Computed values

When PVS2Se2 (No. 156) is calculated with r2SCAN+rVV10, the net magnetization is 0.2 μB per atom.

When Ni3Y2Ge4 (No. 64) is calculated with DFT-PBE, the net magnetization is 0.0 μB per atom.

When Ni2Fe3 (No. 12) is calculated with DFT (r2SCAN), the net magnetization is 2.0 μB per atom. When Fe0.6Ni0.4 (alloy, Fm-3m) is measured, the saturation moment per atom is 1.78 μB (magnetisation).

We ran DFT (r2SCAN) on Ru6LaDyC4 (No. 191) (remark: doubtful: the run may have ended in a false, metastable or unconverged electronic or spin state) and found that its net magnetization is 0.4 μB per atom.

We ran DFT-PBE on Ag2CoSb (Fm-3m) (remark: not the ground state) and found that its net magnetization is 0.3 μB per atom.

We ran DFT-PBEsol on WMoS4 (No. 14) (P = 5 GPa) and found that its net magnetization is 0.0 μB per atom.

When LiFePO4 (Pnma) is calculated with PBE+D2 (remark: not the ground state), the net magnetization is 0.6 μB per atom. Experiment gives LiFePO4 (Pnma) a saturation moment per atom of 0.6286 μB (orthorhombic olivine, single crystal, in a saturating field, 5 K, pulsed-field magnetization).

We ran DFT (r2SCAN) on VCa2Na3O6 (No. 70) and found that its net magnetization is 0.0 μB per atom.

We ran DFT (r2SCAN) on Al2GaTiSb4 (No. 115) and found that its net magnetization is 0.1 μB per atom.

When C14 ZrMn2 (P63/mmc) (spins ferromagnetic) is calculated with DFT-PBE, the net magnetization is 0.3 μB per atom.

When Ti3NiCu2S8 (No. 166) (ε_biax = -0.8% in the (0001) plane) is calculated with DFT (LDA), the net magnetization is 0.0 μB per atom.

We ran DFT-PBE on Fe9V2Ta (No. 123) and found that its net magnetization is 1.2 μB per atom.

When corundum V2O3 (R-3c) is calculated with hybrid DFT (HSE06), the net magnetization is 0.8 μB per atom.

We ran DFT (r2SCAN) on CrKAs2O7 (No. 5) and found that its net magnetization is 0.3 μB per atom.

When Mn2ZnTe3 (P-3m1) (-1.5% uniaxial strain along [0001]) is calculated with DFT (r2SCAN), the net magnetization is 1.5 μB per atom.

When Fe3Pt2Ni3 (Pmmm) is calculated with DFT-PBE, the net magnetization is 1.4 μB per atom.

We ran PW91 on FePt2 (I4/mmm) (on the lattice of FeNi2) and found that its net magnetization is 0.8 μB per atom.

When Fe2PF (No. 166) is calculated with DFT-PBEsol (remark: doubtful: the cell's symmetry or starting geometry may have kept it from a lower structure), the net magnetization is 0.6 μB per atom.

We ran DFT (r2SCAN) on VTiP2 (No. 44) (ε_biax = +2.4% in the (010) plane) and found that its net magnetization is 0.2 μB per atom.

We ran rev-vdW-DF2+U on CsNiCl3 (P63/mmc) and found that its net magnetization is 0.4 μB per atom.

We ran DFT-PBE on AlFeCrSb (No. 4) (uniaxially strained by +1% along [001]) and found that its net magnetization is 1.0 μB per atom.

When monoclinic MnSb2S4 (ε_biax = -1.5% in the (001) plane) is calculated with HSEsol, the net magnetization is 0.7 μB per atom.

When NiCrCa2O6 (No. 123) is calculated with BLYP, the net magnetization is 0.1 μB per atom.

We ran DFT-PBEsol on MnKF3 (No. 123) and found that its net magnetization is 0.0 μB per atom.

When PdPtFeMn (No. 47) is calculated with DFT-PBEsol (remark: not the ground state), the net magnetization is 1.9 μB per atom.

We ran WC on TaRuSr2O6 (No. 123) (ε_biax = +1.6% in the (001) plane) and found that its net magnetization is 0.1 μB per atom.

We ran DFT-PBEsol on ZnAuMn2 (No. 123) (ε = +2% along [110], all other strain components zero) and found that its net magnetization is 0.0 μB per atom.

When Cr2CdS4 thiospinel (under biaxial strain of +2.25% in the (001) plane, other dimensions fixed) is calculated with DFT-PBE, the net magnetization is 0.9 μB per atom. Measurements on unstrained Cr2CdS4 (Fd-3m) find a saturation moment per atom of 0.8286 μB (single crystal, 4.5 K, SQUID magnetometry at 1 T).

When Fe3O4 (Fd-3m) is calculated with AM05 (remark: not the ground state), the net magnetization is 0.9 μB per atom. As measured, it has a saturation moment per atom of 0.586 μB (magnetite, 0 K).

We ran PBE+D3(BJ) on Sb2Sr2CdFe2O8 (No. 139) and found that its net magnetization is 0.4 μB per atom.

We ran DFT (LDA) on VTi2S2Se4 (No. 156) and found that its net magnetization is 0.1 μB per atom.

When PdCo (No. 156) is calculated with RPBE, the net magnetization is 1.1 μB per atom. As measured, PdCo (Fm-3m) has a saturation moment per atom of 1.16 μB (extrapolated to 0 K and infinite field, magnetic induction).